Simulation summary

Q: What does HSEsol give for orthorhombic Hf₂ZrGeO₈ (Pmm2, No. 25)?
A: The calculated lowest direct band-gap energy E_dir is 2.152 eV.

Q: What does rigid-ion Morse (force field) give for monoclinic ScAlSi₂O₇ (C2, No. 5) (-1.5% biaxial strain in the (100) plane)?
A: The cell volume per atom is 10.6 Å^3/atom.

Q: What does r2SCAN give for clinoenstatite (MgSiO₃)?
A: The ΔH_f is -3.07 eV per atom.
In the lab, it shows a formation enthalpy of -3.212 eV/atom (clinoenstatite).

Q: What does PBE+D3(BJ) give for Mo3ReS8 (P-6m2) (-4.5% uniaxial strain along [1-100], other dimensions held)?
A: The mean density of states in a window of roughly ±0.4 eV centred on E_F is 0.228 states/eV per atom, the E(ε) − E(0) is 23.62 meV per atom and the uniaxial stress (+ tensile, − compressive) is -10.51 GPa.

Task: estimate the PBEsol result for orthorhombic Fe₂Co₂PtNi (Amm2, No. 38) (-1.2% biaxial strain in the (010) plane).
Answer: cell volume per atom 11.5 Å^3/atom

Task: estimate the PBEsol result for 2H-GaP (remark: without LO-TO splitting).
Answer: maximum zone-center phonon frequency (no LO-TO splitting) 366 cm⁻¹
In experiments on GaP (zinc blende, F-43m), the highest zone-centre phonon is 367 cm⁻¹ (Raman spectroscopy).

Q: What does PBE+D3(BJ) give for Ga4TeSe3 (P3m1) (remark: without LO-TO splitting)?
A: The maximum zone-center phonon frequency (no LO-TO splitting) is 302 cm⁻¹.

Q: What does PBE give for an atomically thin sheet of GeO?
A: The E_vac − E_VBM is 5.38 eV.

Q: What does PBEsol give for rhombohedral TaNbC₂ (R-3m, No. 166) (+3.6% biaxial strain in the (0001) plane)?
A: The mean density of states in a window of roughly ±0.2 eV centred on E_F is 0.354 states/eV per atom, the average band velocity magnitude at E_F is 7.261 10⁵ m/s, the E(ε) − E(0) is 51.25 meV per atom and the mean in-plane normal stress in the tension-positive convention is 19.82 GPa.

Q: What does PBEsol give for sphalerite-type CdSe?
A: The cell volume per atom is 28.2 Å^3/atom.
In the lab, CdSe (P63mc) shows a volume of 28.05 Å³/atom (diffraction).

Q: What does PBEsol give for NiAs-type MoN (P6₃/mmc, No. 194) (+3% uniaxial strain along [11-20])?
A: The cell volume per atom is 9.9 Å^3/atom.
Experiment gives unstrained MoN (P63mc) a volume of 10.01 Å³/atom (diffraction).

Task: estimate the MACE-MPA-0 (machine-learned potential) result for tetragonal Ir₂Cu (I4/mcm, No. 140).
Answer: bulk modulus K 284 GPa